1. AuClRb₂ (space group Fm3̄m): DFT-LDA (remark: without LO-TO splitting) top optical phonon 103 cm-1
2. zinc-blende ZnS (space group F-43m), +3% uniaxial strain along [110]: DFT-LDA calculated smallest direct gap 2.020 eV; vs observed: unstrained ZnS (β, F-43m): band gap 3.6 eV (0 K)
3. Fe₂PdPt (space group P4/mmm): HSE06 hybrid DFT calculated band gap 0.00 eV
4. aluminium antimonide (space group F4̄3m), +1.6% biaxial strain in the (110) plane: DFT-LDA volume 29.1 Å³/atom; vs observed: unstrained AlSb (F-43m): volume 28.86 Å³/atom (diffraction)
5. Ba4SeS2Te (space group Pmmm): HSE06 hybrid DFT highest zone-centre vibration of the computed cell 195.6 cm⁻¹, energy of mixing from Ba4Se3Te and Ba4S3Te in the Pmmm structure 15.97 meV/atom
6. AuCu₃Li₂ (space group P4/mmm), on the lattice of Pd2AuCu3: DFT-LDA density of states within about 0.2 eV of the Fermi level 0.313 states/eV per atom
7. PbSnSSe (space group R3m), +1.6% uniaxial strain along [1-100]: B1WC calculated smallest direct gap 0.592 eV
8. Al₂N₃Sc (space group I4̄m2), +1% uniaxial strain along [001]: PBEsol on HSE06 bands + SOC electron mobility at 300 K (mean over directions) 465.5 cm²/(V s), electron mobility at 300 K (along the stress) 435.3 cm²/(V s), electron mobility at 300 K (across the stress, on average) 480.6 cm²/(V s), hole mobility at 300 K (mean over directions) 29.66 cm²/(V s), hole mobility at 300 K (along the stress) 34.64 cm²/(V s), hole mobility at 300 K (across the stress, on average) 27.17 cm²/(V s)
9. MnFe2Ni (space group I4/mmm), +2% biaxial strain in the (001) plane: DFT (PBEsol) (remark: doubtful) volume 10.9 Å³/atom
10. Rb2LiTeH (space group P4/mmm): DFT (PBEsol) bulk modulus 18 GPa
11. WCuNi2 (space group I-4m2): DFT (PBEsol) phonon-limited resistivity at 300 K 41.2 μΩ cm
12. ordered Cd₀.₅Mg₀.₅Te (space group Pmm2): HSE06 hybrid DFT calculated band gap 2.26 eV
13. AgMnSe2 (space group I-42d): BEEF-vdW (remark: not the ground state) net moment 0.00 μB/atom
14. B₃KS₅ (space group P1), -2.4% uniaxial strain along [010]: MACE-MPA-0 (machine-learned potential) energy relative to the unstrained cell 4.347 meV/atom, uniaxial stress, positive in tension -2.684 GPa
15. AgAuTeY₂ (space group P6̄m2): DFT (PBEsol) volume 25.6 Å³/atom
16. Cd₂PbSeSnTe₃ (space group Pm): HSE06 hybrid DFT calculated band gap 1.16 eV
17. Si3C (space group P-3m1): r2SCAN meta-GGA density of states within about 0.2 eV of the Fermi level 0.154 states/eV per atom
18. Ag₂Cl₆Ti (space group R3̄), on the lattice of Ag2ZrCl6: vdW-DF3-opt1 calculated band gap 1.39 eV
19. Hg4STeSe2 (space group Cm): Stillinger-Weber (force field) volume 28.6 Å³/atom
20. AlCd₃O₆Sc (space group R3m), at 16 GPa: MACE-MPA-0 (machine-learned potential) volume 12.4 Å³/atom
21. InNNd₃ (space group Pm3̄m): HSE06 hybrid DFT (remark: doubtful: the cells may be in different spin or electronic states, so their differences needn't come from the stated change) density of states within about 0.2 eV of the Fermi level 2.400 states/eV per atom, spin polarisation near the Fermi level 62.47 %, largest spin moment on one atom 3.388 μB
22. AsBePSn (space group I2₁2₁2₁): HSE03 calculated band gap 1.21 eV
23. As₂CaZn₂ (space group P3̄m1): TASK calculated smallest direct gap 1.396 eV
24. ordered Ba₀.₅Sr₀.₅CdSi₀.₇₅Ge₀.₂₅ (space group I4mm): PET-OMAD-S (machine-learned potential) volume 26.3 Å³/atom